Crystal & Symmetry & Case & experiment & Functional & Remark & Result \\
\hline
RuIrGeSi & P4mm & -0.5% biaxial strain in the (001) plane & - & r2SCAN meta-GGA & - & atomic volume 13.4 A^3/atom \\
beta-magnesium chloride & P-3m1, #164 & - & volume 22.68 Å³/atom (diffraction) & DFT-LDA & - & atomic volume 21.0 A^3/atom \\
Li6MnCl8 & Fm-3m, #225 & - & - & HSEsol & - & net magnetization 0.33 μB per atom \\
ordered Sn0.5Ge0.5As & I-42d, #122 & - & - & PET-MAD-S 1.6 (machine-learned potential) & doubtful: it relaxed to a cell whose proportions differ from the given one's by over 8%; without LO-TO splitting & highest phonon wavenumber at q = 0 (without LO–TO splitting) 252 cm⁻¹ \\